{"formula": "ScIn₂AlN₄", "sg": "R-3m", "case": "neutral aluminum-on-indium antisite defect (AlIn), 32-site supercell, all Δμ = 0 relative to the elemental phases", "xc": "r²SCAN", "defect formation enthalpy ΔHf [eV]": -2.32}
{"formula": "Sr₂PrSbO₆", "sg": "P2₁/c", "xc": "PBEsol", "a-axis length [Å]": 5.850, "lattice constant b [Å]": 5.974, "c-axis lattice parameter [Å]": 10.16, "β (conventional cell) [degrees]": 124.8, "measured": "a = 5.879 Å (powder X-ray diffraction, on the paper's own axes)"}
{"formula": "Ga₈NAs₇", "sg": "R3", "xc": "LDA", "remark": "doubtful: it includes the strain energy of another functional's geometry", "formation energy [eV/atom]": -0.20}
{"formula": "KZnP", "sg": "P-6m2", "case": "(11-20) surface, 10.1 Å film", "xc": "PBEsol", "calculated electronic band gap [eV]": 1.07}